Calculated properties

VTi3CsO9 (space group Pmn21) | PBE+U | net magnetic moment μ: 0.00 μ_B/atom
Sn2Ni3Mn3 (space group Amm2) | vdW-DF-C09 | net magnetic moment μ: 0.86 μ_B/atom [observed: Ni1.5Mn1.5Sn (alloy, Fm-3m): saturation moment per atom = 1 μB (3 K, SQUID M(H) extrapolated from 7 T to zero field)]
CuCo (space group P3m1), biaxially strained by -1% in the (0001) plane | AM05 | net magnetic moment μ: 0.79 μ_B/atom
Cr6BiSbO12 (space group F-43m) | r2SCAN | net magnetic moment μ: 1.00 μ_B/atom
Sn6Mn6Mg (space group P6/mmm), biaxially strained by -1% in the (0001) plane | PBEsol | net magnetic moment μ: 1.02 μ_B/atom
Pt3V (space group Pm-3m) | SCAN | net magnetic moment μ: 0.38 μ_B/atom [observed: saturation moment per atom = 0.025 μB (4.2 K, high-field magnetization to 150 kOe)]
Eu2Au2In (space group P4/mbm) | PBE+U | net magnetic moment μ: 2.90 μ_B/atom
Co2Cs2P2O7 (space group Imm2) | PBE+U | net magnetic moment μ: 0.00 μ_B/atom
Co2SiGe (space group P4/mmm), -2% axial strain in the [110] direction | LDA (VWN) | net magnetic moment μ: 0.22 μ_B/atom
Ni6FeMn (space group P4/mmm), +0.8% axial strain in the [001] direction | PBE | net magnetic moment μ: 1.25 μ_B/atom
FeSnGe (space group Ima2), ferromagnetic (100) sheets with alternating magnetization | PBEsol | net magnetic moment μ: 0.00 μ_B/atom
CoNa2Se2O8 (space group C2/c) | r2SCAN | net magnetic moment μ: 0.00 μ_B/atom
NiPtFeMn (space group P3m1) | r2SCAN | net magnetic moment μ: 1.81 μ_B/atom
MnP2GeSe6, two-dimensional structure | LDA | net magnetic moment μ: 0.50 μ_B/atom
Co6MoW (space group P-6m2) | PBEsol | net magnetic moment μ: 0.21 μ_B/atom
NbV2FeO8 (space group C2/m) | PBE (remark: not the ground state) | net magnetic moment μ: 0.42 μ_B/atom
HfV3O8 (space group C2/m) | LDA+U | net magnetic moment μ: 0.25 μ_B/atom
MnPbCl6 (space group Pmma) | optB88-vdW | net magnetic moment μ: 0.49 μ_B/atom
Fe7Mn (space group Cmmm), +1% equibiaxial strain in (010), other strain components zero | LDA (VWN) | net magnetic moment μ: 1.94 μ_B/atom
MnCaN2 (space group P63/mmc), FM ordering | LDA | net magnetic moment μ: 0.71 μ_B/atom
LiFeTiO4 (space group C2) | PBE+U | net magnetic moment μ: 0.00 μ_B/atom [observed: LiFeTiO4 (spinel, Fd-3m): saturation moment per atom = 0.02 μB (quenched from 1000 °C)]
FeAgF4 (space group Cmmm), -1.5% [100] uniaxial strain, lateral dimensions fixed | PBE+U | net magnetic moment μ: 0.00 μ_B/atom
NiCo2FeB4 (space group Pm), biaxially strained by -4.5% in the (100) plane | PBE | net magnetic moment μ: 0.02 μ_B/atom
Co3Ru (space group Cmmm) | RPBE | net magnetic moment μ: 1.39 μ_B/atom